Computed values

Li2 O6 P1 Ta1 [R-3, No. 148]
functional: LDA
CBM effective mass: 1.20 m₀

orthorhombic perovskite MgTiO₃
functional: LDA
calculated band gap: 2.31 eV
measured: MgTiO3 (geikielite, R-3): band gap = 3.7 eV

NiTe [R3m]
functional: GGA-PBEsol
V/N: 18.4 Å³ per atom
measured: NiTe (P63/mmc): volume = 18.45 Å³/atom (diffraction)

Ca2 Cu1 S3 [P-6, No. 174]
functional: GGA-PBE
V/N: 27.7 Å³ per atom

cassiterite (SnO₂), +2% biaxial strain in the (001) plane
functional: PET-MAD-S 1.6 (machine-learned potential)
remark: without LO-TO splitting
highest phonon wavenumber at q = 0 (without LO–TO splitting): 725 cm⁻¹
measured: unstrained SnO2 (rutile, P42/mnm): highest zone-centre phonon = 776 cm⁻¹ (B2g Raman)

Al1 B4 Zr1 [Pmmm, No. 47], +2% biaxial strain in the (001) plane, other dimensions held
functional: PET-MAD-S 1.6 (machine-learned potential)
min. optical phonon freq. at Γ (imag. as negative): 122.5 cm⁻¹

rutile VO₂ [P4₂/mnm, No. 136], -2% biaxial strain in the (001) plane
functional: MACE-MPA-0 (machine-learned potential)
remark: doubtful: it relaxed to a cell whose proportions differ from the given one's by over 8%
V/N: 10.1 Å³ per atom
measured: unstrained VO2 (P42/mnm): volume = 9.77 Å³/atom (diffraction)

Pb1 Sc2 Te4, atomically thin sheet
functional: r²SCAN
CBM depth below vacuum: 4.58 eV

O6 Se2 Sn1 [Pa-3, No. 205]
functional: GGA-PBE
E_form: -1.03 eV/atom

Na1 O2 Ru1 [R-3m, No. 166], -4.5% uniaxial strain along [0001], other dimensions held
functional: GGA-PBE
mean nearest-neighbour distance: 2.144 Å
minimum first-shell coordination distance d_min of O: 2.084 Å
maximum distance from O to its first-shell neighbors: 2.084 Å

Ag2PbP2O7 [P-1]
functional: GGA-PBEsol
unit cell dimension a: 5.285 Å
b-axis lattice constant: 6.824 Å
cell parameter along the c axis: 10.26 Å
density ρ: 6.026 g cm⁻³
mean nearest-neighbour distance: 1.728 Å
minimum first-shell coordination distance d_min of O: 1.513 Å
measured: a = 5.502, b = 7.008, c = 10.018 Å (diffraction, on the paper's own axes)

Au1 Cu1 Sn8 [C222, No. 21]
functional: SevenNet-0 (machine-learned potential)
V/N: 25.5 Å³ per atom